Ba(NH3)2(BH4)2 (Pnc2): theory against experiment

Volume. Calculations give 9.54 Å³/atom with r²SCAN+rVV10. Measurements give 10.42 Å³/atom (248 K, diffraction).